Computed values

formula & symmetry & case & theory & remark & result & experiment \\
\hline
barium palladium oxide Ba2PdO3 & - & (100) slab, about 10 Å thick, with Pb for the outermost Ba & GGA-PBEsol & - & density of states within about 0.2 eV of the Fermi level 0.277 states/eV per atom & - \\
3R-WS2 & R3m & two-dimensional crystal, 2 layers & rev-vdW-DF2 & - & cleavage energy 0.42 J/m2 & - \\
SrSnS3 & Pnma & - & SCAN & - & theoretical widest gap near the Fermi level 0.982 eV; theoretical gap between filled and empty levels 0.982 eV & - \\
Ti2CN & R-3m & neutral H_i, 28-atom cell, from the pure elements & LDA & doubtful: it includes the strain energy of another functional's geometry & defect formation energy 1.16 eV & - \\
ilmenite-type ZnTiO3 & R-3 & - & GGA-PBE & - & theoretical smallest direct gap 3.131 eV & band gap 3.1 eV \\
Ge2BiSb3Se8 & Cm & - & GGA-PBEsol & - & mean distance from Se to its 2 nearest neighbours 2.720 Å & - \\
Al3InPAs3 & Amm2 & neutral P_Al (next to 4 As), 32-atom cell, from the pure elements & GGA-PBEsol & - & defect formation energy 2.55 eV & - \\
α-quartz GeO2 & - & neutral V_Ge, 27-atom cell, Ge-rich & PBE+D3 & doubtful: it includes the strain energy of another functional's geometry & defect formation energy 10.93 eV & - \\
ordered Ga0.25Al0.75 & P2_1/m & - & GGA-PBE & - & volume 17.0 Å³/atom & - \\
cotunnite (PbCl2) & Pnma & (010) surface, 4.5 Å film & HSE06@PBE & - & theoretical band gap 4.27 eV & PbCl2 (Pnma): band gap 4.86 eV (probably a direct gap, at an unstated temperature, from optical spectra, on microcrystals embedded in NaCl) \\
cubic CdSe & F-43m & - & Stillinger-Weber (force field) & - & bulk modulus 54 GPa & CdSe (P63mc): bulk modulus 53 GPa \\
Pt-Cu-Al compound PtCuAl4 & I422 & (100) surface plane, 12.3 Å film & MS2 & - & density of states within about 0.2 eV of the Fermi level 0.431 states/eV per atom & - \\